trigonal BaLa2SbTe2 (No. 164) was studied in r²SCAN+rVV10, where its shear modulus equals 27 GPa and its Young's modulus equals 69 GPa.
Within r²SCAN+rVV10, the monoclinic CrMnSi2(100) surface (No. 4) is found to have a work function of 4.34 eV.
monoclinic ordered TlGaSe1.5S0.5 (No. 15) was studied in r2SCAN, where its electronic permittivity by r2SCAN equals 6.99.
cubic Li3Sn (No. 225) was studied in r2SCAN, where its energy of formation equals -0.41 eV per atom.
Within r²SCAN+U, at the ground state's structure, SrCa3Lu8O16 (Pmc21) is found to have an estimated depth of Ce³⁺'s 5d level below the conduction band of 0.80 eV.
Within band alignment (HSE06, as a correction to r²SCAN+rVV10), the hexagonal AlInSe3(11-20) surface (No. 169) (against: water) (remark: about 0.4 eV less on a face of like energy) is found to have a margin for making oxygen at pH 7 by HSE06 of 1.21 eV.
Within r2SCAN, Tl8W3O13 (P2) is found to have a net moment of 0.00 μB per atom.
Within r2SCAN, Magnéli phase O15V8 is found to have an energy of formation of -2.66 eV per atom. In the lab, it shows a formation enthalpy of -2.4902 eV/atom (298 K).
rhombohedral AlB2LaO6 (No. 148) was studied in r2SCAN, where its bulk modulus equals 163 GPa.
monoclinic GeNb5S6SeW (No. 6) was studied in r2SCAN, where its calculated band gap equals 0.00 eV.
the cubic MgNNi3(111) surface (No. 221) was studied in r2SCAN (remark: on (111), next to Mg and Ni), where its energy of H2's fragments side by side in r2SCAN equals -1.48 eV.
Within r2SCAN, rhombohedral BiO8Sr3V (No. 160) is found to have a density of 5.35 g/cm³ and a cohesive energy of 5.17 eV/atom.
minium (red lead) was studied in HSE06, where its calculated band gap equals 2.10 eV. In experiments on it, the band gap is 2.25 eV (red lead).
alpha-PbO2-type manganese(II) fluoride (ion: F, by: vacancy, directions: 1) was studied in a learned potential (on structures that it relaxed and DFT didn't), where its migration barrier for F by vacancies along the easiest path, by a learned potential equals 0.42 eV.
Within r2SCAN, hexagonal AgAu6O14Sc7 (No. 176) is found to have a density of 7.86 g/cm³, an energy above competing phases of 10 meV/atom and a cohesive energy of 5.69 eV/atom.
Within HSE06, rhombohedral InNbO3 (No. 148) is found to have a calculated least direct gap of 2.05 eV and a calculated band gap with spin-orbit coupling of 1.53 eV.
Within r²SCAN+rVV10, OsInGa2 (Pmn21) is found to have a density of 9.58 g/cm³, an energy above competing phases of 16 meV/atom and a cohesive energy of 4.51 eV/atom.
Within r2SCAN, Zr8N7 (Fm-3m) is found to have a shear modulus of 124 GPa and a Young's modulus of 318 GPa.
Within r2SCAN, a neutral O vacancy in KPtO3 (Pn-3) is found to have a change of the net moment by a vacancy of -0.84 μB.
Within HSE06, triclinic GaMnO3 (No. 2) is found to have an energy above competing phases of 0 meV/atom.
monoclinic GeP3RbSiSn (No. 12) was studied in r²SCAN+rVV10, where its density equals 3.65 g/cm³, its energy above competing phases equals 34 meV/atom and its cohesive energy equals 3.69 eV/atom.
rhombohedral ordered BSe0.5S0.5 (No. 160) was studied in HSE06+D3, where its calculated band gap equals 2.59 eV.
trigonal BaK2O2 (No. 164) was studied in r2SCAN, where its net moment equals 0.00 μB per atom.
The (114) surface of Ho3Ga8 (Immm) was studied in r2SCAN (remark: on (114), next to Ho), where its barrier to splitting gaseous H2 in r2SCAN equals 0.25 eV, its barrier to splitting adsorbed H2 in r2SCAN equals 0.49 eV and its transition-state energy for splitting H2 in r2SCAN equals 0.25 eV.
monoclinic As6Ca8Cd7Se6 (No. 6) was studied in r²SCAN+rVV10, where its shear modulus equals 30 GPa and its Young's modulus equals 77 GPa.
Within r²SCAN0, triclinic Al7F24Pt (No. 2) (remark: the magnetic order is undecided) is found to have a largest atomic moment of 0.59 μB and a magnetisation of 0.03 T.
Within r2SCAN, the (310) surface of Ni6V2O9 (C2/m) is found to have a surface energy of 1.10 J/m².
cubic bismuth germanate (No. 220) was studied in r2SCAN, where its mean surface energy of the equilibrium shape equals 0.77 J/m², its flatness of the equilibrium shape equals 1, its elongation of the equilibrium shape equals 1, its sphericity of the equilibrium shape equals 0.91 and its formation energy of a 5 nm particle equals -1.504 eV per atom.
Within r2SCAN, hexagonal Er6Pd2Ru (No. 189) (remark: 4f moments left out) is found to have a net moment of 0.00 μB per atom.
Within r2SCAN, the (10-10) surface of Zr2SnC MAX phase (P63/mmc) is found to have a work function of 3.73 eV.
rhombohedral ordered Cs0.25Li0.75Pt2Al4 (No. 166) was studied in a learned potential, on slabs that it relaxed and DFT didn't, where its mean surface energy of the equilibrium shape, from slabs that a learned potential relaxed and DFT didn't equals 0.83 J/m², its share of the equilibrium shape on its main form of face, from slabs that a learned potential relaxed and DFT didn't equals 61 %, its flatness of the equilibrium shape, from slabs that a learned potential relaxed and DFT didn't equals 3, its elongation of the equilibrium shape, from slabs that a learned potential relaxed and DFT didn't equals 1 and its sphericity of the equilibrium shape, from slabs that a learned potential relaxed and DFT didn't equals 0.74.
tetragonal gallium arsenide (No. 136) was studied in HSE06, where its volume equals 24.2 Å³ per atom. In experiments on GaAs (F-43m), the volume is 22.59 Å³/atom (diffraction).